When tetragonal TaLuO4 [P-4m2] is calculated with SevenNet-0 (machine-learned potential) (remark: without LO-TO splitting), the highest phonon wavenumber at q = 0 (without LO–TO splitting) is 678 cm-1.
We ran LDA on cubic GaAs (-1% (001) biaxial strain) (remark: without LO-TO splitting) and found that its highest phonon wavenumber at q = 0 (without LO–TO splitting) is 276 cm-1. Experiment gives unstrained GaAs (F-43m) a highest zone-centre phonon of 267.5 cm⁻¹ (zone-centre TO phonon).
We ran PBEsol on rhombohedral ZnMgO2 [R-3m] (-0.5% strain applied along the [11-20] axis) (remark: without LO-TO splitting) and found that its highest phonon wavenumber at q = 0 (without LO–TO splitting) is 616 cm-1.
We ran LDA on trigonal In3BN4 [P3m1] (remark: without LO-TO splitting) and found that its highest phonon wavenumber at q = 0 (without LO–TO splitting) is 1177 cm-1.
We ran r2SCAN on hexagonal K4GeCS6 [P-62m] (remark: without LO-TO splitting) and found that its highest phonon wavenumber at q = 0 (without LO–TO splitting) is 886 cm-1.
When C11b Ni2Ta (+2.25% equibiaxial strain in (100), other strain components zero) is calculated with MACE-MPA-0 (machine-learned potential) (remark: without LO-TO splitting), the highest phonon wavenumber at q = 0 (without LO–TO splitting) is 202 cm-1.
We ran PBEsol on hexagonal CdS [P63mc] (using the CdSe cell parameters) (remark: without LO-TO splitting) and found that its highest phonon wavenumber at q = 0 (without LO–TO splitting) is 251 cm-1. When CdS (F-43m) is measured, the highest zone-centre phonon is 246 cm⁻¹ (film, 4.1 nm, 100 K, in situ resonant Raman).
We ran GFN1-xTB (tight binding) on Ga5InAs6 [P3m1] (remark: without LO-TO splitting) and found that its highest phonon wavenumber at q = 0 (without LO–TO splitting) is 256 cm-1.
We ran SevenNet-0 (machine-learned potential) on C15 ZrV2 [Fd-3m] (remark: without LO-TO splitting) and found that its highest phonon wavenumber at q = 0 (without LO–TO splitting) is 149 cm-1.
We ran CHGNet 0.3.0 (machine-learned potential) on fluorite-type CoSi2 (remark: without LO-TO splitting) and found that its highest phonon wavenumber at q = 0 (without LO–TO splitting) is 177 cm-1.
We ran PET-OMAD-S (machine-learned potential) on trigonal B3NPAs [P3m1] (remark: without LO-TO splitting) and found that its highest phonon wavenumber at q = 0 (without LO–TO splitting) is 950 cm-1.
We ran PET-OMat-S+D3(BJ) (machine-learned potential) on pyrite-type MgTe2 (+1.5% equibiaxial strain in (111), other strain components zero) (remark: without LO-TO splitting) and found that its highest phonon wavenumber at q = 0 (without LO–TO splitting) is 221 cm-1.